Compound	Space group	Case	Functional	Remark	Result	observed
hexagonal TaB<sub>2</sub>	-	-	PBE+D3	-	a-axis lattice constant 3.076 Å; lattice parameter c 3.291 Å	a = 3.088 Å (AlB2 type, X-ray diffraction)
Ni2P	P-62m	-	BEEF-vdW	-	a-axis lattice constant 5.899 Å; lattice parameter c 3.379 Å	a = 5.873 Å (Fe2P type, XRD)
orthorhombic Ge1 Ir1	Pnma, no. 62	-	BEEF-vdW	-	enthalpy of formation -0.27 eV atom⁻¹	formation enthalpy = -66.21 kJ/mol (direct synthesis calorimetry)
monoclinic F6 Gd1 K3	P2<sub>1</sub>/c, no. 14	-	HSE06+D3	-	a-axis lattice constant 6.291 Å; unit-cell parameter b 6.568 Å; lattice parameter c 10.796 Å; β angle 124.04 degrees	a = 6.376, b = 6.592 Å (single crystal, single-crystal X-ray diffraction, on the paper's own axes)
tetragonal Ge1 Li2 Pb1 S4	I-42m, no. 121	r2SCAN-optimized structure	QSGW	-	computed E<sub>g</sub>^dir 4.24 eV	-
Ba3V4O13	C2/c	-	revPBE	it relaxed far from the starting structure	a-axis lattice constant 15.839 Å; unit-cell parameter b 9.374 Å; lattice parameter c 10.500 Å; β angle 108.48 degrees	a = 16.107, b = 8.949, c = 10.171 Å (powder XRD, on the paper's own axes)
Gd3Ga5O12	Ia-3d	on the r2SCAN structure	r2SCAN0	-	computed bandgap 6.31 eV	band gap = 5.7 eV (garnet, 298 K)
tetragonal B4 Li2 O7	I4<sub>1</sub>cd, no. 110	-	r2SCAN0	-	computed E<sub>g</sub>^dir 8.99 eV	optical gap = 7.3 eV (absorption edge)